chalcopyrite GaAgS₂ (I4̄2d) / LDA / aggregate shear modulus: 23.9 GPa / aggregate Young's modulus: 65.3 GPa / ν (polycrystalline): 0.366 / c11: 104 GPa / c12: 73.5 GPa / c13: 70.1 GPa; vs experiment: shear modulus 19 GPa, Young's modulus 52 GPa, Poisson's ratio 0.37, C11 87.9 GPa (chalcopyrite, Brillouin scattering), C12 58.4 GPa (chalcopyrite, Brillouin scattering), C13 59.2 GPa (tetragonal, single crystal, 298 K)
Al (Fm-3m) / vdW-DF-cx / aggregate shear modulus: 31.6 GPa / aggregate Young's modulus: 83.9 GPa / ν (polycrystalline): 0.327 / c11: 118 GPa / c12: 62.1 GPa / c13: 62.1 GPa; vs experiment: shear modulus 26.5 GPa (298 K), Young's modulus 70 GPa (bulk), Poisson's ratio 0.33 (>99.5% pure), C11 107 GPa (single crystal, 300 K), C12 60.4 GPa (at room temperature, on a single crystal)
Cr2GeC MAX phase (P63/mmc) / RPBE / aggregate shear modulus: 84.3 GPa / aggregate Young's modulus: 216 GPa / ν (polycrystalline): 0.282 / c11: 266 GPa / c12: 120 GPa / c13: 104 GPa; vs experiment: shear modulus 80 GPa (211 MAX phase), Young's modulus 200 GPa (polycrystal), Poisson's ratio 0.29 (211 MAX phase)
cubic Ba (Im3̄m) / BEEF-vdW / aggregate shear modulus: 5.71 GPa / aggregate Young's modulus: 14.1 GPa / ν (polycrystalline): 0.233 / c11: 11.9 GPa / c12: 7.2 GPa / c13: 7.2 GPa; vs experiment: shear modulus 4.9 GPa (bcc), Young's modulus 12.8 GPa (bcc, 300 K, annealed), Poisson's ratio 0.28 (A2, 298 K), C11 12.6 GPa (single crystal), C12 8 GPa (single crystal)
α-Cr₂O₃ / r²SCAN+rVV10 / aggregate shear modulus: 118 GPa / aggregate Young's modulus: 304 GPa / ν (polycrystalline): 0.289 / c11: 370 GPa / c12: 157 GPa / c13: 186 GPa; vs experiment: shear modulus 129 GPa, Young's modulus 276 GPa (possibly elevated), Poisson's ratio 0.266 (isotropic average of measured elastic constants), C11 374 GPa (single crystal), C12 148 GPa (eskolaite, 298 K), C13 175 GPa (eskolaite, 298 K)
rock-salt NbC (Fm-3m) / r²SCANh / aggregate shear modulus: 225 GPa / aggregate Young's modulus: 549 GPa / ν (polycrystalline): 0.217 / c11: 710 GPa / c12: 130 GPa / c13: 130 GPa; vs experiment: shear modulus 188 GPa (B1, 300 K), Young's modulus 580 GPa, Poisson's ratio 0.22 (cubic, 293 K), C11 620 GPa (rock salt, single crystal), C12 200 GPa (rock salt, single crystal)
ErVO4 (I41/amd) / RPBE / aggregate shear modulus: 48.6 GPa / aggregate Young's modulus: 129 GPa / ν (polycrystalline): 0.321 / c11: 210 GPa / c12: 41.6 GPa / c13: 79.4 GPa; vs experiment: C11 256.6 GPa (Brillouin scattering), C12 53 GPa (Brillouin scattering), C13 79 GPa (Brillouin scattering)
body-centered tetragonal In / GGA-PBE / aggregate shear modulus: 4.26 GPa / aggregate Young's modulus: 12.3 GPa / ν (polycrystalline): 0.443 / c11: 45.7 GPa / c12: 26.6 GPa / c13: 35.2 GPa; vs experiment: shear modulus 3.68 GPa (A6), Young's modulus 10.8 GPa (in tension), Poisson's ratio 0.45 (polycrystal, ultrasonic pulse-echo), C11 44.5 GPa (single crystal, 293 K), C12 40 GPa (single crystal), C13 41.5 GPa (tetragonal, single crystal)